crystal & symmetry & method & remark & top zone-centre optical mode [cm-1] & expt. \\
\hline
C2H3N & P21/c & PET-OMAD-S+D3(BJ) (machine-learned potential) & without LO-TO splitting & 3020 & highest zone-centre phonon 3000 cm⁻¹ (81 K, infrared transmission) \\
V₅MoC₄ (vanadium molybdenum carbide) & P4/m & PBEsol & without LO-TO splitting & 623 & - \\